formula; space group; case; method; remark; result; measured
Ba2PbTe3; P-3m1, no. 164; -; HSE06 hybrid DFT; -; calculated electronic band gap 2.3 eV; -
Ba3IrO6; C2/m; +2.4% biaxial strain in the (010) plane; DFT (PBEsol); doubtful: two programs disagree under PBEsol; "max. atomic spin moment m_s 1.513 μ_B; E_strained − E_unstrained 7.827 meV/atom"; -
O8PbS2; C2/m, no. 12; -; DD-PBE0; -; "threshold energy for strong absorption (10 per micrometer) 3.656 eV; spectral reflectance at 589 nm 10.26 %; index of refraction at 589 nm 1.943; imaginary refractive index (589 nm) 0.000; index of refraction at 193 nm 1.552; imaginary refractive index (193 nm) 0.200"; -
monoclinic benzene (C6H6); P21/c; at 3 GPa; HSE06+D3; -; electron effective mass m* 1.06 mₑ; -
ordered In0.625Ga0.375P; C2/m, no. 12; -; SevenNet-0 (machine-learned potential); -; heat of formation -0.1 eV atom⁻¹; -
Fe3GeZn2; R-3m, no. 166; on the lattice of Mg2Fe3Ge; WC; -; "DOS within ~0.2 eV of E_F 0.775 states/eV per atom; spin polarization ratio near the Fermi energy -64.92 %; max. atomic spin moment m_s 2.118 μ_B"; -
AlGaN5Sc3; Imm2, no. 44; -; r2SCAN meta-GGA; -; mean atomic volume 11 Å^3/atom; -
Ru2B3; P63/mmc; +1% biaxial strain in the (11-20) plane; r2SCAN meta-GGA; -; mean atomic volume 9 Å^3/atom; unstrained Ru2B3 (P63/mmc): volume = 9.36 Å³/atom (diffraction)
CoTi; Pm-3m, no. 221; +2% biaxial strain in the (110) plane; DFT (PBEsol); -; net spin moment 0.4 μ_B/atom; -
tetradymite-type Bi2SeTe2; -; +0.75% uniaxial strain along [1-100]; HSE06+D3; -; "lattice constant a 4.313 Å; c-axis lattice parameter 30.55 Å; volumetric mass density 7.649 g cm⁻³; ⟨d_NN⟩ 3.041 Å; distance from selenium to the closest atom in its first coordination shell 3.089 Å; distance from selenium to the furthest atom in its first coordination sphere 3.094 Å"; "unstrained Bi2SeTe2 (R-3m): a = 4.281, c = 29.922 Å (powder X-ray diffraction); unstrained Bi2SeTe2 (kawazulite, R-3m): density = 8.08 g/cm³ (calculated from X-ray cell)"
NiC2O4; P21/c; -; HSE06 hybrid DFT; doubtful: the result may have an error that comes from the set-up or the analysis; optical transition energy (median) 12.33 eV; -
MgO7Si2Sn; C2, no. 5; -; sX-LDA; -; calculated electronic band gap 5.3 eV; -